Calculated properties

Task: estimate the r2SCAN result for BeB12H12 (I4/mcm).
Answer: formation energy -0.21 eV/atom

Task: estimate the r2SCAN result for the (010) Ba4P2S surface (Cc).
Answer: adsorption energy of whole H2 in r2SCAN -0.10 eV

Task: estimate the r2SCAN result for the (110) Sn8Co8MoNb7 surface (F-43m) (non-spin-polarized).
Answer: surface energy 2.10 J/m2

Q: What does r2SCAN give for Sn5Rh2MnRb3O16 (P-1)?
A: The density is 4.95 g/cm³, the energy above competing phases is 23 meV/atom and the cohesive energy is 4.61 eV/atom.

Task: estimate the r2SCAN result for the (021) surface of CaIrZn (Cmcm).
Answer: work function 3.09 eV

Task: estimate the r2SCAN result for Ti3N2 (Pbcn).
Answer: formation energy -1.36 eV/atom

In experiments on BePd (Pm-3m), the volume is 11.13 Å³/atom (diffraction).
Q: What does r2SCAN give for B2 BePd?
A: The volume is 11.1 Å³/atom.

Task: estimate the BEEF-vdW result for Al9Ir2Cs (P6/mmm).
Answer: volume 20.0 Å³/atom

Task: estimate the r2SCAN result for the (01-11) La4O4TeS surface (P-3m1).
Answer: surface energy 0.67 J/m2

Q: What does r2SCAN give for HfSc2HgS6 (I4_1/amd)?
A: The theoretical band gap is 0.93 eV.

Q: What does r2SCAN give for hydrogen at an interstitial site in CuRh5 (P4/mmm) (remark: in a cell of 24 atoms)?
A: The binding energy of one added H atom is -0.11 eV and the volume that one added H atom takes up is 2.5 Å³.

Q: What does r2SCAN+rVV10 give for In2LiAsTeSe (P-4m2)?
A: The theoretical band gap is 0.70 eV.

Q: What does rev-vdW-DF2 give for PtBr2F2 (P21/c)?
A: The density is 6.48 g/cm³ and the energy above competing phases is 36 meV/atom.

In experiments on Mn5O8 (C2/m), the ordered moment is 3.8 μB (for Mn, 9 K, neutron powder diffraction).
Q: What does r2SCAN+U give for Mn5O8 (C2/m)?
A: The largest atomic moment is 4.10 μB, the magnetisation is 0.00 T and the lead of parallel spins over the best other order is -1 meV per magnetic atom.

Task: estimate the r2SCAN result for the (110) face of CaGa2O4 (calcium gallate) (Pna2_1).
Answer: ionization potential 6.09 eV

Q: What does r2SCAN give for PbTlHf12Ge4C6 (Amm2) (non-spin-polarized)?
A: The formation energy is -0.81 eV/atom.

In the lab, Rb2CeO3 (high-temperature, α-NaFeO2 type, R-3m) shows a density of 4.94 g/cm³ (powder).
Task: estimate the r2SCAN result for Rb2CeO3 (C2/m).
Answer: density 5.18 g/cm³, energy above competing phases -80 meV/atom and cohesive energy 4.90 eV/atom

Task: estimate the r2SCAN+rVV10 result for the (1-11) Y5Ge4Se14 surface (P1).
Answer: surface energy 0.60 J/m2

Q: What does r2SCAN+rVV10 give for K2NaVSe4 (Fddd)?
A: The volume is 30.3 Å³/atom.

Q: What does r2SCAN give for the (120) surface of Cu7ZnTa7TcN16 (C2/m)?
A: The surface energy is 1.13 J/m2.

Q: What does r2SCAN+rVV10 give for Sr3TeSe2 (P-3m1)?
A: The magnetic moment is 0.00 μB/atom.

Task: estimate the the study of adsorption in HSE06+D4 (starting from r2SCAN's structures) result for the (111) L12 AuCu3 surface (Pm-3m).
Answer: adsorption energy of S by HSE06+D4 -1.33 eV

Task: estimate the r2SCAN result for Ni5CuGe2 (I4/mmm).
Answer: volume 11.2 Å³/atom

Task: estimate the r2SCAN+U result for Cu2Ce15O32 (I4/mmm).
Answer: bulk modulus 185 GPa

Task: estimate the derived from HSE06, and from the study of self-trapping (r2SCAN, with the carrier's self-interaction removed), with any spin-orbit correction result for AlCuCs2Cl6 (P-1).
Answer: theoretical band gap, with any spin-orbit shift, less the depth of the self-trapped hole's level 2.58 eV

Measurements on BaZrO3 (Pm-3m) find a formation enthalpy of -1780 kJ/mol (298 K, Barin's thermochemical tables).
Q: What does r2SCAN give for cubic BaZrO3 (Pm-3m)?
A: The formation energy is -3.60 eV/atom.

Task: estimate the r2SCAN result for chalcopyrite BeSiAs2 (I-42d).
Answer: bulk modulus 84 GPa

Q: What does r2SCAN give for the (1-20) Hf12O23 surface (P1)?
A: The surface energy is 1.08 J/m2.

Q: What does r2SCAN+rVV10 give for Cs2ZnSnS4 (C2)?
A: The bulk modulus is 17 GPa.

Task: estimate the r2SCAN result for the (031) B6AsP5 surface (C222).
Answer: surface energy 1.99 J/m2

Experimentally, Al2Ca3Ge3O12 (Ia-3d) has an optical gap of 6.0 eV (garnet, approximate, absorption edge near 210 nm, diffuse reflectance).
Q: What does HSE06 give for Al2Ca3Ge3O12 garnet?
A: The theoretical band gap is 5.63 eV.

Task: estimate the r2SCAN result for AlPt4Fe3 (P4/mmm).
Answer: shear modulus 88 GPa and Young's modulus 233 GPa